WOSe [P-6m2] by rev-vdW-DF2 -> cell volume per atom 16 Å³ per atom
ordered Zn0.5Hg0.5S [P-4m2] by GGA-PBEsol (remark: without LO-TO splitting) -> ω_max(Γ) 299 cm^-1
AlBN2 [P-62m] by rev-vdW-DF2 -> unit-cell parameter a 4.895 angstrom, lattice parameter c 6.431 angstrom, crystallographic density Dx 2.456 g/cm3, ⟨dNN⟩ 1.557 angstrom
zinc-blende GaP [F-43m] by PBE0 -> calculated lowest direct band-gap energy E_dir 3.502 eV; vs measured: smallest direct gap 2.78 eV (E0 end point of the alloy series)